{"compound": "SnPbGe2(11-20) surface", "space_group": "P3m1", "system": "4.5 Å thick film", "method": "PBE+D3(BJ)", "calculated Eg^dir [eV]": 0.378}
{"compound": "KInS2(11-20) surface", "space_group": "R-3m", "system": "7.8 Å thick film", "method": "r²SCAN", "calculated Eg^dir [eV]": 3.034}
{"compound": "Ge2Si(100) surface", "space_group": "Pmn2_1", "system": "8.0 Å slab, dangling bonds saturated with H", "method": "HSE06", "calculated Eg^dir [eV]": 1.958}
{"compound": "ordered Mg0.25Zn0.75S(11-20) surface", "space_group": "P3m1", "system": "5.7 Å thick film", "method": "HSE06@PBE", "calculated Eg^dir [eV]": 4.047, "observed": "Mg0.25Zn0.75S (alloy, P63mc): band gap 3.95 eV (film, 300 K, optical transmission)"}
{"compound": "In2NP", "system": "(100) film, about 8 Å thick (on the ordered crystal's own axes), with As for the outermost P", "method": "HSEsol", "calculated Eg^dir [eV]": 1.616}
{"compound": "Cs2SnI6", "space_group": "Fm-3m", "system": "(111) surface, 6.7 Å film", "method": "PBEsol+D3(BJ)", "calculated Eg^dir [eV]": 0.573}
{"compound": "LiScTe2(11-20) surface", "space_group": "R3m", "system": "4.6 Å thick film", "method": "GGA-PBE", "calculated Eg^dir [eV]": 1.714}
{"compound": "NaSb", "space_group": "P21/c", "method": "HSE06@PBE", "calculated Eg^dir [eV]": 0.981, "observed": "band gap 0.82 eV"}